{"compound": "As3Se3O2", "space_group": "I4/mmm", "method": "rev-vdW-DF2", "volume [Å³ per atom]": 18.2}
{"compound": "C3H9ClSi", "space_group": "P21/m", "system": "+3% biaxial strain in the (100) plane", "method": "HSE06+D3", "volume [Å³ per atom]": 11.7, "experiment": "unstrained C3H9ClSi (P21/m): volume 11.72 Å³/atom (157 K, diffraction)"}
{"compound": "RaSr2PdO5", "space_group": "Immm", "system": "+0.8% uniaxial strain along [010]", "method": "GGA-PBEsol", "volume [Å³ per atom]": 15.4}
{"compound": "AlB3N4", "space_group": "R3m", "method": "PET-OMat-S (machine-learned potential)", "volume [Å³ per atom]": 7.1}
{"compound": "Y5LiIn4", "space_group": "P4/mmm", "method": "r²SCAN", "volume [Å³ per atom]": 26.2}
{"compound": "AlTa2Nb4", "space_group": "C2/m", "method": "PET-OMat-S (machine-learned potential)", "volume [Å³ per atom]": 18.0}
{"compound": "monoclinic Cu2GeS3", "space_group": "Cc", "method": "SevenNet-0 (machine-learned potential)", "volume [Å³ per atom]": 18.8}
{"compound": "Rh2CoCuAl4", "space_group": "R-3m", "method": "GGA-PBEsol", "volume [Å³ per atom]": 12.7}
{"compound": "Ag3PS4", "space_group": "I-42m", "method": "SCAN+rVV10", "volume [Å³ per atom]": 21.1, "experiment": "Ag3PS4 (Pmn21): volume 21.32 Å³/atom (diffraction)"}
{"compound": "ScCrIr6", "space_group": "P4/mmm", "method": "GGA-PBEsol", "volume [Å³ per atom]": 14.1}
{"compound": "SC16 GaAs", "space_group": "Pa-3", "system": "-1% [110] uniaxial strain", "method": "bond-order (force field)", "volume [Å³ per atom]": 20.6, "experiment": "unstrained GaAs (F-43m): volume 22.59 Å³/atom (diffraction)"}
{"compound": "Hf3ZrC3N", "space_group": "Amm2", "method": "r²SCAN", "volume [Å³ per atom]": 12.4}
{"compound": "Mn4CoIr3", "space_group": "I4/mmm", "method": "GGA-PBEsol", "volume [Å³ per atom]": 13.0}
{"compound": "B2 ScCu", "method": "GGA-PBEsol", "volume [Å³ per atom]": 16.6, "experiment": "volume 17.26 Å³/atom (diffraction)"}
{"compound": "Te2Se", "space_group": "R3m", "system": "at 1.5 GPa", "method": "LDA", "volume [Å³ per atom]": 27.4}
{"compound": "C3S8", "space_group": "P-1", "method": "r2SCAN+D3(BJ)", "volume [Å³ per atom]": 20.5, "experiment": "volume 20.98 Å³/atom (diffraction)"}
{"compound": "Ta5Mn4Rh", "space_group": "P4/mmm", "method": "HSE06", "volume [Å³ per atom]": 14.5}
{"compound": "LiNbTe2", "space_group": "P6_3/mmc", "method": "HSE06", "volume [Å³ per atom]": 22.3}
{"compound": "CH3F2NOS", "space_group": "P-1", "method": "HSE06+D3", "volume [Å³ per atom]": 11.5}
{"compound": "La4In5Se13", "space_group": "Pbam", "method": "SevenNet-0 (machine-learned potential)", "volume [Å³ per atom]": 27.8}
{"compound": "MgCuNiIn", "space_group": "F-43m", "method": "LDA", "volume [Å³ per atom]": 14.1}
{"compound": "EuIn2", "space_group": "Imma", "method": "r²SCAN", "volume [Å³ per atom]": 28.2, "experiment": "EuIn2 (P63/mmc): volume 28.11 Å³/atom (diffraction)"}
{"compound": "fluorite CaF2", "system": "biaxially strained by +1.5% in the (110) plane", "method": "r²SCAN", "volume [Å³ per atom]": 13.6, "experiment": "unstrained CaF2 (Fm-3m): volume 13.59 Å³/atom (298 K, diffraction)"}
{"compound": "WGaP", "space_group": "C2", "system": "biaxially strained by +3% in the (001) plane", "method": "MACE-MPA-0 (machine-learned potential)", "volume [Å³ per atom]": 14.8}
{"compound": "Mo3VS8", "space_group": "P6_3/mmc", "method": "GFN1-xTB (tight binding)", "remark": "doubtful: it relaxed to a cell whose proportions differ from the given one's by over 8%", "volume [Å³ per atom]": 17.0}
{"compound": "Ca3Ni8In", "space_group": "R3m", "system": "P = 5 GPa", "method": "SOGGA", "volume [Å³ per atom]": 13.7}
{"compound": "anti-K2NiF4-type K4OBr2", "method": "r²SCAN", "volume [Å³ per atom]": 31.3, "experiment": "volume 31.25 Å³/atom (diffraction)"}
{"compound": "C7H4Br2O", "space_group": "P2_1/m", "system": "biaxially strained by +3% in the (010) plane", "method": "HSE06+D3", "volume [Å³ per atom]": 13.9, "experiment": "unstrained C7H4Br2O (P21/m): volume 12.96 Å³/atom (123 K, diffraction)"}
{"compound": "Na5Co2S4Br", "space_group": "I4mm", "method": "PET-OMat-S (machine-learned potential)", "volume [Å³ per atom]": 21.9}
{"compound": "MoGeO4", "space_group": "P-42_1m", "method": "r²SCAN", "volume [Å³ per atom]": 10.4}
{"compound": "AgHF2", "space_group": "P63/mmc", "method": "HSE06", "volume [Å³ per atom]": 14.7}
{"compound": "Pd7In", "space_group": "I4/mmm", "method": "r²SCAN", "volume [Å³ per atom]": 15.5}